| compound | symmetry | theory | average volume per atom [A^3/atom] | lab value |
|---|---|---|---|---|
| ZrWC2 | P-6m2 | GGA-PBEsol | 12 | - |
| Sc2InY2N5 | Immm | PET-MAD-S 1.6 (machine-learned potential) | 13 | - |
| Pb5S4Te | R-3m | GGA-PBE | 29 | - |
| Pb4S3Se | R-3m | GGA-PBE | 28 | - |
| CaBi2 | Cmcm | GGA-PBE | 32 | volume = 30.82 Å³/atom (diffraction) |
| CuAu-ordered Ga2SbAs | P-4m2 | r2SCAN+D4 | 25 | - |
| Mg2GeO2Se2 | Cm | GGA-PBEsol | 20 | - |
| K2NiF6 | Fm-3m | GGA-PBE | 16 | - |
| Ti2WSi6 | C222 | GGA-PBEsol | 14 | - |
| CaSn3Se3S | Pm-3m | MACE-MPA-0+D3(BJ) (machine-learned potential) | 26 | - |
| CaZn5 | P6/mmm | GGA-PBE | 18 | - |
| Mg2CdZn3O6 | Cm | MACE-MPA-0 (machine-learned potential) | 13 | - |
| ScTaGa2Si2 | C2 | GGA-PBE | 17 | - |
| HfZr3Se8 | P-3m1 | PET-OMat-S+D3(BJ) (machine-learned potential) | 24 | - |
| Cd8Te6SeS | F-43m | LAK | 35 | - |
| RuFe2Ni | P4/mmm | MACE-MPA-0 (machine-learned potential) | 12 | - |
| zinc-blende AlP | F-43m | r2SCAN+D3(BJ) | 20 | - |
| γ-InSe | R3m | MACE-MPA-0+D3(BJ) (machine-learned potential) | 30 | - |
| TiVSi4 | F222 | GGA-PBE | 13 | - |
| In2GeSiO7 | Cm | SevenNet-l3i5 (machine-learned potential) | 13 | - |
| cubic indium mononitride | - | GFN1-xTB (tight binding) | 17 | InN (P63mc): volume = 15.39 Å³/atom (diffraction) |
| α-germanium(II) selenide | Pnma | rev-vdW-DF2 | 23 | volume = 22.57 Å³/atom (diffraction) |
| LaNiBN | P4/nmm | PET-OMat-S (machine-learned potential) | 13 | volume = 13.29 Å³/atom (diffraction) |
| NaLiNb2O6 | R3 | SevenNet-0 (machine-learned potential) | 12 | - |